Calculated properties

[GW (G₀W₀@PBEsol)] trigonal Al3AsP2 in P3m1: theoretical band gap = 2.0 eV
[GFN1-xTB (tight binding)] Ti in Fm-3m: bulk modulus = 153 GPa; vs measured: Ti (P63/mmc): bulk modulus = 105.1 GPa (isothermal)
[SCAN] cubic ordered AlAs0.75P0.25 in P-43m: elastic constant C44 = 60.45 GPa, Poisson's ratio (Hill average) = 0.256, Vickers hardness (empirical estimate) = 6.905 GPa, longitudinal speed of sound in a polycrystal = 6.400 km/s, transverse speed of sound in a polycrystal = 3.666 km/s, elastic Debye temperature = 431.6 K
[rSCAN] rhombohedral MnPSe3 in R-3: magnetic moment = 0.0 μB per atom
[PBEsol] L10 FeNi (remark: without LO-TO splitting): highest zone-center phonon = 300 cm⁻¹
[LDA] orthorhombic O4TiV in Cmmm, at the lattice parameters of TiNbO4: magnetic moment = 0.2 μB per atom
[LDA] trigonal MoSSe in P-3m1: theoretical band gap = 0.5 eV; vs measured: MoSSe (P3m1): optical gap = 1.78 eV (film, 1 layer, 0 K, photoluminescence of the neutral exciton)
[RPBE] GaS, isolated sheet, -0.5% in-plane uniaxial strain perpendicular to the shortest lattice vector (remark: without LO-TO splitting): highest zone-center phonon = 347 cm⁻¹